Simulation summary

Within r2SCAN, a (10-12)-oriented surface of Ti5Si3C [P63/mcm, no. 193] is found to have a work function of 4.05 eV.

PdSi29N40 [P1, no. 1] was studied in r2SCAN (remark: the magnetic order is undecided), where its maximum local magnetic moment equals 0.63 μB, its magnetization equals 0.03 T and its energetic preference for ferromagnetism over the lowest-lying alternative ordering equals 0.0 meV per magnetic atom.

A (111)-oriented surface of Sc2RuAu [Fm-3m, no. 225] was studied in r2SCAN+rVV10, where its specific surface energy equals 1.80 J m⁻².

Bi7GeRu16O48 [P-31m] was studied in r2SCAN, where its calculated density equals 7.36 g/cm³, its atomization energy per atom equals 4.72 eV/atom and its DOS at EF equals 0.201 per eV per atom.

Within r2SCAN, a (105)-oriented surface of YFe2B2 [I4/mmm, no. 139] is found to have a work function of 3.07 eV.

PdCu3Ga8 [P4/mmm] was studied in MS2, where its formation energy equals -0.20 eV/atom.

YIr2O6 [P-31m, no. 162] was studied in r2SCAN, where its maximum local magnetic moment equals 0.63 μB, its magnetization equals 0.00 T and its energetic preference for ferromagnetism over the lowest-lying alternative ordering equals -9 meV per magnetic atom.

Within r2SCAN, a (111)-oriented surface of LiMgPdSn [F-43m, no. 216] is found to have a specific surface energy of 0.83 J m⁻².

mercury(II) bromide iodide [Cmc21, no. 36] was studied in r2SCAN+rVV10, where its net magnetic moment μ equals 0.00 μ_B/atom.

Mn2TaSe6 [C2/m, no. 12] was studied in r2SCAN+rVV10, where its maximum local magnetic moment equals 3.51 μB, its magnetization equals 0.40 T, its abs(P(EF)) equals 77 % and its energetic preference for ferromagnetism over the lowest-lying alternative ordering equals 20 meV per magnetic atom.

Within HSE06, cubic PbTiO3 [Pm-3m] is found to have a cell volume per atom of 12.1 Å3/atom. As measured, PbTiO3 (P4mm) has a volume of 12.67 Å³/atom (158 K, diffraction).

A (112)-oriented surface of Fe2CoAl [Immm, no. 71] (sites: 1) was studied in RPA, on RPBE's structures, where its RPA adsorption energy of H equals -0.55 eV.

Within r2SCAN, SrLaNiRuO6 [Cm, no. 8] is found to have a bulk modulus B0 of 165 GPa.

wurtzite gallium(III) phosphide was studied in r2SCAN, where its cell volume per atom equals 20.3 Å3/atom. In experiments on GaP (F-43m), the volume is 20.24 Å³/atom (diffraction).

Within r2SCAN, BaCa2Si3O9 [P-1] is found to have a formation energy of -3.27 eV/atom.

A (100)-oriented surface of Ca2Hf3O8 [C2/m, no. 12] was studied in r2SCAN, where its E_vac − E_VBM equals 4.48 eV.

Within DD-r2SCANH with spin-orbit coupling, BiO(NO3) [Aem2] is found to have a calculated energy band gap of 4.72 eV.

TiMo5 [C2/m, no. 12] was studied in r2SCAN, where its bulk modulus B0 equals 244 GPa.

A (130)-oriented surface of YIrCd2 [Cmcm, no. 63] was studied in r2SCAN, where its specific surface energy equals 1.06 J m⁻².

Within r2SCAN, a neutral Hf vacancy in polar orthorhombic hafnium dioxide [Pca21, no. 29] is found to have a M_tot(with vacancy) − M_tot(pristine) of 0.00 μB.

Au5Sn [R32] was studied in PBEsol, where its cell volume per atom equals 17.9 Å3/atom. In experiments on it, the volume is 17.88 Å³/atom (diffraction).

IrO2(OH) [C2/c] was studied in r2SCAN, where its calculated density equals 9.01 g/cm³, its atomization energy per atom equals 4.41 eV/atom and its DOS at EF equals 0.457 per eV per atom.

Ag2MgGeSe4 [I-4, no. 82] was studied in r2SCAN+rVV10, where its bulk modulus B0 equals 53 GPa.

Within r2SCAN, a (001)-oriented surface of Nb2S [C2/m, no. 12] is found to have a r2SCAN energy change on adsorption of N2 without dissociation of -0.70 eV.